DFT results

At the PBEsol level, Hf2WTaO8 (space group Cmmm, #65) (remark: doubtful: it includes the strain energy of another functional's geometry) shows a formation energy per atom of -2.90 eV atom⁻¹. According to PBE+D3(BJ), AgCu3O2 (space group R-3m, #166) (remark: doubtful: it includes the strain energy of another functional's geometry) has a formation energy per atom of -0.23 eV atom⁻¹. At the SevenNet-0 (machine-learned potential) level, Rb2RuF6 (space group P-3m1, #164) shows a formation energy per atom of -2.32 eV atom⁻¹. At the LDA level, Sb2As2Se3Te3 (space group Pm, #6) shows a formation energy per atom of -0.06 eV atom⁻¹. At the PBE+D3 level, CsSe2O6 (space group Fd-3m, #227) (remark: doubtful: it includes the strain energy of another functional's geometry) shows a formation energy per atom of -0.63 eV atom⁻¹. At the optB88-vdW level, a sheet of WMoSe3Te (remark: doubtful: it includes the strain energy of another functional's geometry) shows a formation energy per atom of -0.31 eV atom⁻¹. At the PBE+D3(BJ) level, Re4S4Se3Te (space group P3m1, #156) shows a formation energy per atom of -0.19 eV atom⁻¹. At the vdW-DF-cx level, Na4Ga4SSe7 (space group P3m1) (remark: doubtful: it includes the strain energy of another functional's geometry) shows a formation energy per atom of -0.15 eV atom⁻¹. According to PBE+U, LiMnOF2 (space group C2/c, #15) has a formation energy per atom of -2.69 eV atom⁻¹. At the r2SCAN level, Cd5ZnS5Se (space group P3m1, #156) (remark: doubtful: it includes the strain energy of another functional's geometry) shows a formation energy per atom of -0.79 eV atom⁻¹. At the PBEsol level, Rb2KVO8 (space group I-42m, #121) shows a formation energy per atom of -1.39 eV atom⁻¹. At the PBE level, Na3W4O12 (space group Im-3m, #229) (remark: doubtful: it includes the strain energy of another functional's geometry) shows a formation energy per atom of -2.15 eV atom⁻¹. According to vdW-DF-C09, Ge3C (space group P3m1, #156) has a formation energy per atom of 0.60 eV atom⁻¹. According to SevenNet-0 (machine-learned potential), Al8Te3Se2S3 (space group P4mm, #99) (remark: doubtful: it relaxed to a cell whose proportions differ from the given one's by over 8%) has a formation energy per atom of -0.19 eV atom⁻¹. According to rVV10, WMoSTe3 (space group P3m1, #156) has a formation energy per atom of -0.25 eV atom⁻¹. According to PBEsol, Zn4S3Se (space group Pm, #6) has a formation energy per atom of -0.77 eV atom⁻¹. According to rVV10, TaPtS2Se2 (space group C2/m) has a formation energy per atom of -0.54 eV atom⁻¹. At the PET-OMat-S (machine-learned potential) level, L12 AgAu3 (space group Pm-3m, #221) shows a formation energy per atom of -0.06 eV atom⁻¹. According to r2SCAN+D3(BJ), LiLaPCl (space group R3m) (remark: doubtful: it includes the strain energy of another functional's geometry) has a formation energy per atom of -1.75 eV atom⁻¹. At the revPBE level, Cu2Co3Pt (space group Cmmm, #65) (remark: doubtful: it includes the strain energy of another functional's geometry) shows a formation energy per atom of 0.22 eV atom⁻¹. At the PBEsol level, MgGeZn2O4 (space group Pm) shows a formation energy per atom of -1.62 eV atom⁻¹. At the r2SCAN+rVV10 level, TiPt3Si4 (space group Pm, #6) shows a formation energy per atom of -0.64 eV atom⁻¹. At the PBE level, HfTiSi2 (space group Cmmm, #65) (remark: doubtful: it includes the strain energy of another functional's geometry) shows a formation energy per atom of -0.47 eV atom⁻¹. At the PBEsol level, BaAl2ZrO6 (space group R32) (remark: doubtful: it includes the strain energy of another functional's geometry) shows a formation energy per atom of -3.08 eV atom⁻¹. At the WC level, YNiC2 (space group Amm2, #38) shows a formation energy per atom of -0.43 eV atom⁻¹. At the PBE level, Mg16Tb2Mn7 (space group Amm2, #38) shows a formation energy per atom of 0.26 eV atom⁻¹. At the LDA level, NiAs-type NiS shows a formation energy per atom of -0.48 eV atom⁻¹. In the lab, it shows a formation enthalpy of -92.8 kJ/mol (NiAs type, 298 K). At the PBEsol level, MoAg (space group Pm-3m) shows a formation energy per atom of 0.94 eV atom⁻¹. At the MACE-MPA-0 (machine-learned potential) level, K2TaNbO6 (space group Fm-3m, #225) shows a formation energy per atom of -2.71 eV atom⁻¹. At the PBE level, ZrTiO4 (space group P-4m2, #115) shows a formation energy per atom of -3.09 eV atom⁻¹. In experiments on ZrTiO4 (alloy, Pbcn), the formation enthalpy is -2024 kJ/mol (298.15 K, oxide-melt solution calorimetry). At the LDA level, NbTiReWS8 (space group Pmm2, #25) shows a formation energy per atom of -1.01 eV atom⁻¹. At the PET-OMat-S (machine-learned potential) level, GdNi2Ge2 (space group I4/mmm) shows a formation energy per atom of -0.69 eV atom⁻¹.